First-principles data

According to HSEsol, CaRbAs in P4/nmm, No. 129 has a computed minimum direct band gap of 2.27 eV, a calculated density of 3.25 g/cm3 and an energy above the lowest-energy combination of other phases of -85 meV per atom.

According to r²SCANh, Ta3Hf4In3O20 in P-1, No. 2 has a computed minimum direct band gap of 4.61 eV, a computed band gap with SOC of 4.60 eV, a calculated density of 9.30 g/cm3 and an energy above the lowest-energy combination of other phases of 50 meV per atom.

At the HSE06 level, Sn3TiCa4O12 in R3, No. 146 shows a computed minimum direct band gap of 4.88 eV, a calculated density of 4.82 g/cm3 and an energy above the lowest-energy combination of other phases of 24 meV per atom.

According to r²SCAN0, seifertite (silicon dioxide) in Pbcn, No. 60 has a computed minimum direct band gap of 9.70 eV and a calculated density of 4.44 g/cm3. As measured, it has a density of 4.3 g/cm³ (seifertite). As measured, SiO2 (P42/mnm) has an optical gap of 8.75 eV (single crystal, 290 K, optical absorption threshold).

At the r²SCAN+U level, FeP2O4F4 in C2, No. 5 shows a computed minimum direct band gap of 3.22 eV.

At the HSE06 level, Na2ZnSiSe4 in C2 shows a computed minimum direct band gap of 3.39 eV.

At the HSE06 level, TaLiN2 in P-3m1, No. 164 shows a computed minimum direct band gap of 2.96 eV.

At the HSE06 level, Sn2Hf5Te4S8 in C2/m, No. 12 shows a computed minimum direct band gap of 0.99 eV.